Na2NiN [P-3m1]
functional: DFT (r2SCAN)
volume: 15.4 Å^3/atom

MgVMo3N6 [P-6c2]
functional: DFT (r2SCAN)
volume: 10.1 Å^3/atom

PdSi6 [Cm]
functional: DFT (r2SCAN)
volume: 18.9 Å^3/atom

Hf4NiB [Pc]
functional: DFT (r2SCAN)
volume: 17.2 Å^3/atom

Mo3CoP4 [Pm]
functional: r2SCAN+rVV10
volume: 13.9 Å^3/atom

Cd2Al4SnGeAs8 [P-42m]
functional: r2SCAN+rVV10
volume: 24.4 Å^3/atom

H6B8O15 [Aem2]
functional: r2SCAN+rVV10
volume: 6.9 Å^3/atom

W3Pb [P4/nmm]
functional: DFT (r2SCAN)
volume: 19.4 Å^3/atom

CoTi2WN5 [Cmc21]
functional: DFT (r2SCAN)
volume: 11.2 Å^3/atom

GdMo5O8 [P2_1/c]
functional: r2SCAN+U
volume: 12.7 Å^3/atom

KMn2AsTe [I4mm]
functional: r2SCAN+rVV10
volume: 25.9 Å^3/atom

LaCu5Si [C2/m], no spin
functional: DFT (r2SCAN)
volume: 15.7 Å^3/atom

TaN [P3m1]
functional: DFT (r2SCAN)
volume: 10.7 Å^3/atom
lab value: TaN (P6/mmm): volume = 11.28 Å³/atom (diffraction)

Ag2Nb2S5 [C2/m]
functional: r2SCAN+rVV10
volume: 19.4 Å^3/atom

Bi2Sn2Te5 [P-3m1]
functional: r2SCAN+rVV10
volume: 33.5 Å^3/atom

LaSn3Si3 [R-3]
functional: DFT (r2SCAN)
volume: 24.4 Å^3/atom

Ti3O5 [P-1]
functional: r2SCAN+U
volume: 10.9 Å^3/atom
lab value: Ti3O5 (Cmcm): volume = 10.77 Å³/atom (diffraction)

CaBiFeO4 [Pnma]
functional: r2SCAN+U
volume: 15.2 Å^3/atom

SrCuAsF7 [P2_1/c]
functional: DFT (r2SCAN)
volume: 16.4 Å^3/atom

Th2HfZr3Se6S6 [P-1]
functional: r2SCAN+rVV10
volume: 23.6 Å^3/atom

MgGeS3 [C222_1], without spin polarization
functional: r2SCAN+rVV10
volume: 23.6 Å^3/atom

ZnNi2GeO5 [P63/mmc]
functional: r2SCAN+U
volume: 9.9 Å^3/atom

CuMn2S3 [Ibam]
functional: DFT (r2SCAN)
volume: 20.5 Å^3/atom

V3As2Se3 [P63/mmc]
functional: r2SCAN+rVV10
volume: 19.0 Å^3/atom